{"formula": "cubic perovskite BaZrO3", "case": "-0.5% uniaxial strain parallel to [111]", "xc": "RPBE", "volume per atom [Å³ per atom]": 15.4, "experiment": "unstrained BaZrO3 (Pm-3m): volume 14.73 Å³/atom (diffraction)"}
{"formula": "Na2 Sb2 Se3 Te1", "sg": "No. 6", "case": "biaxially strained by -3% in the (001) plane, cell otherwise fixed", "xc": "PBEsol", "E_strained − E_unstrained [meV per atom]": 16.75, "average in-plane normal stress (+ tensile, − compressive) [GPa]": -3.377}
{"formula": "NaLaMoO5", "sg": "P4/nmm", "xc": "HSE06@PBE", "calculated minimum direct band gap [eV]": 4.946}
{"formula": "Sc4InN5", "sg": "Immm", "xc": "PBE", "calculated Eg [eV]": 0.60}
{"formula": "Au3 Pd1", "sg": "No. 139", "case": "-0.75% uniaxial strain parallel to [001]", "xc": "PET-OMat-S (machine-learned potential)", "volume per atom [Å³ per atom]": 17.2}
{"formula": "Al2 Ba1 O6 Zr1", "sg": "No. 44", "xc": "PBE", "calculated minimum direct band gap [eV]": 3.309}
{"formula": "Ge3 Si5", "sg": "No. 215", "xc": "GLLB-SC", "orientationally averaged effective hole mass (harmonic average) [m_e]": 0.180}
{"formula": "Cd1 Co2 Fe1", "sg": "No. 225", "case": "at the lattice parameters of Co2FeAl", "xc": "r2SCAN", "magnetization M [Bohr magnetons per atom]": 1.39}
{"formula": "PbHgS2", "sg": "P3m1", "xc": "rSCAN", "calculated Eg [eV]": 1.02}
{"formula": "A-La2O3", "case": "-0.8% equibiaxial strain in (0001)", "xc": "HSE06", "calculated minimum direct band gap [eV]": 5.403, "experiment": "La2O3 (C-form, Ia-3): optical gap 5.6 eV (film, onset of strong absorption, UV absorption edge)"}
{"formula": "Pb1 Sb2 Si1", "sg": "No. 160", "xc": "rev-vdW-DF2", "volume per atom [Å³ per atom]": 35.1}
{"formula": "Cd1 Se1 Sn1 Te1", "sg": "No. 156", "xc": "PET-MAD-S 1.6 (machine-learned potential)", "lowest ω_opt(Γ) (< 0 if imaginary) [cm^-1]": 43.60}